DFT results

According to PBEsol+DMFT at 600 K, spinel cobalt orthogermanate has a relative DMFT spectral weight of the magnetic ions at the poorer gap edge (taken as 0 for no gap or a gap set by a wide band) of 0.0 % and a DMFT lasting moment m averaged over the Co sites of 2.9 Bohr magnetons. At the r2SCAN+rVV10 level, CsCl-type TlBr in Pm-3m shows a magnetic moment of 0.0 μ_B/atom. According to r2SCAN, rhombohedral V₄RuC₃ in #166 has a magnetic moment of 0.0 μ_B/atom. At the r2SCAN level, trigonal KCoW₂O₈ in #164 shows a mean atomic volume of 16 Å³/atom. According to PBE, Mn2NCl in R-3m has a volumetric mass density of 4.86 g/cm3 and a cohesion energy of 3.96 eV atom⁻¹. At the r2SCAN+U+rVV10 level, Sr2FeO3I in I4mm shows a mean atomic volume of 19 Å³/atom. According to HSE06, orthorhombic Cd₂SnSe₄ in #74 has a calculated bandgap energy of 0.3 eV. According to HSE06, B1 sodium hydride has a calculated minimum direct band gap of 5.81 eV. At the r2SCAN+U level, triclinic La₂CoVO₆ in #2 shows a calculated bandgap energy of 1.1 eV. At the r2SCAN level, hexagonal Cs₂PbNiBr₆ in #187 shows a volumetric mass density of 4.60 g/cm3, an energy relative to competing phases of 32 meV/atom and a cohesion energy of 3.04 eV atom⁻¹. According to PBEsol ΔSCF, scaled to measurement, NaLuO2 in R-3m has an estimated E_abs (Ce³⁺, lowest 4f→5d) of 2.74 eV. At the band alignment (HSE06, as a correction to r2SCAN) level, a (010) slab of monoclinic NaSbO₂ (sodium metaantimonite) in #15 (against: water) shows a HSE06 driving force for photocatalytic H₂ evolution at pH 7 of 1.35 eV, a band-edge overpotential for oxygen evolution χ(O₂) at pH 7 (HSE06) of -0.22 eV and a HSE06 minimum band-edge margin for overall water splitting at neutral pH of -0.22 eV. According to r2SCAN, tetragonal BaCaHg₄P₄ in #119 has a formation energy per atom of -0.5 eV atom⁻¹. At the r2SCAN level, Ce3Pd4Si4 in Immm shows a formation energy per atom of -0.9 eV atom⁻¹. At the r2SCAN level, Cu2O(SeO4) in C2/m shows a volumetric mass density of 4.65 g/cm3, an energy relative to competing phases of 58 meV/atom and a cohesion energy of 3.72 eV atom⁻¹. According to HSE06, monoclinic SnHPO₃ (stannous phosphite) in #9 has a calculated minimum direct band gap of 4.64 eV.